First-principles data

We ran HSE06 on Ga$_{4}$HgSb$_{4}$Te (R3m) (uniaxial strain ∥ [11$\bar{2}$0]: -1%) and found that its volume per atom is 29.9 Å^3/atom. Experiment gives SiS2 (I-42d) a volume of 21.34 Å³/atom (diffraction). When silicon(IV) sulfide (SiS$_{2}$) (P2$_{1}$/c) is calculated with r²SCAN+D3(BJ), the volume per atom is 22.8 Å^3/atom. We ran PBEsol on Au$_{2}$Pd$_{3}$Sr (P6/mmm) and found that its volume per atom is 19.1 Å^3/atom. We ran rSCAN on Zn$_{3}$AuCu$_{2}$ (P4/mmm) and found that its volume per atom is 13.6 Å^3/atom. In experiments on Ni3Ta (I4/mmm), the volume is 12.26 Å³/atom (diffraction). When D022 Ni$_{3}$Ta (I4/mmm) is calculated with PBEsol, the volume per atom is 11.9 Å^3/atom. When PtZr$_{3}$Se$_{8}$ (P$\bar{3}$m1) is calculated with HSE06+D3(BJ), the volume per atom is 22.7 Å^3/atom. When Al$_{2}$AgAsSe$_{2}$ (I$\bar{4}$m2) is calculated with PET-OMAD-S (machine-learned potential), the volume per atom is 23.7 Å^3/atom. Experiment gives AuBr3 (P21/c) at ambient pressure a volume of 30.66 Å³/atom (diffraction). When auric bromide (AuBr$_{3}$) (P$\bar{1}$) (P = 3 GPa) is calculated with r²SCAN+D3(BJ)-ATM, the volume per atom is 26.7 Å^3/atom. When TaBSe (R$\bar{3}$m) is calculated with rVV10, the volume per atom is 15.4 Å^3/atom. When AlBAs2 (R3m) (-2% uniaxial strain along [1-100]) is calculated with CAM-B3LYP, the volume per atom is 17.8 Å^3/atom. We ran HISS+SOC on Si$_{3}$Al$_{5}$ (Cmmm) and found that its volume per atom is 15.2 Å^3/atom. Experiment gives VB (Cmcm) a volume of 9.16 Å³/atom (295 K, diffraction). When vanadium monoboride (VB) (I4$_{1}$/amd) is calculated with rSCAN, the volume per atom is 9.0 Å^3/atom. We ran mBEEF on SnCd$_{2}$SiN$_{4}$ (I$\bar{4}$) and found that its volume per atom is 13.7 Å^3/atom. When unstrained RuB2 (Pmmn) is measured, the volume is 8.97 Å³/atom (diffraction). We ran vdW-DF-cx on RuB2 (Pmmn) (-1% biaxial strain in the (100) plane) and found that its volume per atom is 8.8 Å^3/atom. We ran MACE-MPA-0 (machine-learned potential) on CaB$_{2}$TiO$_{6}$ (R$\bar{3}$c) and found that its volume per atom is 10.9 Å^3/atom. We ran PBEsol on IrHf$_{2}$ (I4/mcm) and found that its volume per atom is 19.4 Å^3/atom. We ran r2SCAN on PtRh$_{2}$Zr$_{2}$Y (I4/mmm) and found that its volume per atom is 19.0 Å^3/atom. We ran MACE-MPA-0 (machine-learned potential) on FeMoV$_{2}$ (F$\bar{4}$3m) and found that its volume per atom is 13.5 Å^3/atom. We ran LDA on Ge$_{3}$Se$_{4}$O$_{2}$ (P1) (under biaxial strain of +1.2% in the (010) plane) and found that its volume per atom is 22.2 Å^3/atom. When TaNbPt2Au8 (C2/m) is calculated with PET-OMat-S (machine-learned potential), the volume per atom is 17.4 Å^3/atom. We ran PBEsol on BiZr$_{2}$NaTe$_{2}$ (R$\bar{3}$m) (P = 4.5 GPa) and found that its volume per atom is 25.2 Å^3/atom. We ran HSE06+D3(BJ) on Te$_{2}$Se (P6$_{3}$mc) (P = 6 GPa) and found that its volume per atom is 25.0 Å^3/atom. In the lab, unstrained Ag (P63/mmc) shows a volume of 18.04 Å³/atom (diffraction). When 4H-Ag (P63/mmc) (+2% biaxial strain in the (0001) plane) is calculated with EAM (force field), the volume per atom is 17.5 Å^3/atom. We ran r2SCAN on CoScC$_{2}$ (Amm2) and found that its volume per atom is 10.4 Å^3/atom. When Al$_{4}$InN$_{2}$P$_{3}$ (R3m) (under biaxial strain of +1% in the (10$\bar{1}$0) plane) is calculated with HISS+SOC, the volume per atom is 17.1 Å^3/atom. When Al$_{2}$Ga$_{2}$Ba$_{2}$Se$_{5}$S$_{3}$ (P1) is calculated with PBEsol, the volume per atom is 26.9 Å^3/atom. When Hf2TaSe4Te2 (P3m1) is calculated with HSE06+D3(BJ), the volume per atom is 23.8 Å^3/atom. When NiTiSi (Pnma) is measured, the volume is 13.19 Å³/atom (diffraction). When NiTiSi (C2/m) is calculated with r²SCAN+rVV10, the volume per atom is 13.0 Å^3/atom. We ran rigid-ion Morse (force field) on Ge$_{3}$SiO$_{8}$ (Pmmm) and found that its volume per atom is 9.1 Å^3/atom. When Ba2SrAs2 (P-3m1) is calculated with LDA, the volume per atom is 33.8 Å^3/atom. When Zn$_{3}$BeS$_{4}$ (P$\bar{4}$3m) is calculated with r2SCAN, the volume per atom is 18.2 Å^3/atom. When PtCu$_{3}$ (Pm$\bar{3}$m) is calculated with r2SCAN, the volume per atom is 12.5 Å^3/atom.